Formula & Symmetry & System & Method & Remark & Result & measured \\
\hline
PbFBr & P4/nmm, No. 129 & - & HSE06 & - & volume 23.2 Å³ per atom & volume 22.10 Å³/atom (diffraction) \\
chalcopyrite ZnSnAs2 & I-42d, No. 122 & -1% biaxial strain in the (001) plane & PET-MAD-S 1.6 (machine-learned potential) & without LO-TO splitting & highest zone-center phonon 242 cm⁻¹ & - \\
Ta3Nb2N5 & P-6m2, No. 187 & - & r2SCAN & - & formation energy -1.33 eV per atom & - \\
Co2NiGe3 & C2/m, No. 12 & - & PET-OMat-S (machine-learned potential) & without LO-TO splitting & highest zone-center phonon 270 cm⁻¹ & - \\
NiAs-type MgSe & P63/mmc & +1% biaxial strain in the (0001) plane & LAK & - & energy relative to the unstrained cell 1.957 meV/atom; mean in-plane stress, positive in tension 1.523 GPa & - \\
V3Se2 & I4/mmm & - & PBEsol+DMFT & - & largest lasting moment of a d shell in the paramagnet 0.232 μB; largest instantaneous moment of a d shell 1.899 μB; mass enhancement of the quasiparticles 1.293 & - \\
LiZnAsO4 & I-4, No. 82 & on the lattice of LiZnPO4 & PBEsol & - & lowest optical phonon at the zone centre (negative if imaginary) 159.9 cm⁻¹ & - \\
NaBrF2 & P63/mmc, No. 194 & - & BLYP & - & formation energy -1.89 eV per atom & - \\
YVO4 & P2/c, No. 13 & on the lattice of InVO4 & r2SCANh & - & calculated smallest direct gap 3.331 eV & unstrained YVO4 (I41/amd): band gap 3.78 eV (optical absorption) \\
InGa5ScSb7 & R3m, No. 160 & - & r2SCAN & - & volume 30.7 Å³ per atom & - \\
MgCdZn2Te2S2 & Cm & - & r2SCAN & - & formation energy -0.84 eV per atom & - \\
InGaAlAs3 & Cc, No. 9 & - & r2SCAN+D4 & doubtful: it includes the strain energy of another functional's geometry & formation energy -0.47 eV per atom & - \\
V2MoCr & Cmmm, No. 65 & - & SevenNet-0 (machine-learned potential) & - & volume 13.5 Å³ per atom & - \\
Cu2STe & P-4m2 & - & r2SCAN & - & formation energy -0.20 eV per atom & - \\
Ga3NPSb & P3m1 & at 4 GPa & r2SCAN & - & lattice constant a 3.720 Å; lattice constant c 9.448 Å; density 5.513 g/cm³; mean distance to the nearest neighbour 2.189 Å; shortest distance from Ga to its first shell of neighbours 1.936 Å; longest distance from Ga to its first shell of neighbours 2.506 Å & - \\
Mg3Hf2ZrPd6 & Immm, No. 71 & - & PET-OMAD-S (machine-learned potential) & - & lowest optical phonon at the zone centre (negative if imaginary) 50.49 cm⁻¹ & - \\
Nb2SnSe6 & P-3m1 & - & rVV10 & - & formation energy -0.57 eV per atom & - \\
Cu3S2 & R32, No. 155 & - & r2SCAN & - & Drude plasma energy (mean over directions) 2.718 eV; Drude plasma energy (in the basal plane) 2.901 eV; Drude plasma energy (along c) 2.309 eV; resistivity times mean free path, ρλ (mean over directions) 11.60 10⁻¹⁶ Ω m²; resistivity times mean free path, ρλ (in the basal plane) 10.19 10⁻¹⁶ Ω m²; resistivity times mean free path, ρλ (along c) 16.04 10⁻¹⁶ Ω m² & - \\
Sr2Fe3O5 & Cmmm & - & PBEsol & - & density of states within about 0.2 eV of the Fermi level 0.641 states/eV per atom; spin polarisation near the Fermi level -55.90 %; largest spin moment on one atom 2.559 μB & - \\
TiNb3C3 & R3m, No. 160 & - & r2SCAN & - & density of states within about 0.2 eV of the Fermi level 0.546 states/eV per atom & - \\
rutile PbO2 & - & +1.2% biaxial strain in the (100) plane & PBEsol & - & volume 14.3 Å³ per atom & unstrained PbO2 (P42/mnm): volume 13.88 Å³/atom (diffraction) \\
BaFeZnF6 & P312, No. 149 & - & HSE06 & without LO-TO splitting & highest zone-center phonon 420 cm⁻¹ & - \\
Rb2AcBiS4 & P2/m, No. 10 & at 4 GPa & HSE06 & - & calculated smallest direct gap 2.931 eV & - \\
ZnPt2In & Pmm2, No. 25 & -0.5% biaxial strain in the (010) plane & r2SCAN+SOC & - & density of states within about 0.2 eV of the Fermi level 0.262 states/eV per atom; mean Fermi velocity 10.68 10⁵ m/s; energy relative to the unstrained cell 0.576 meV/atom; mean in-plane stress, positive in tension -1.250 GPa & - \\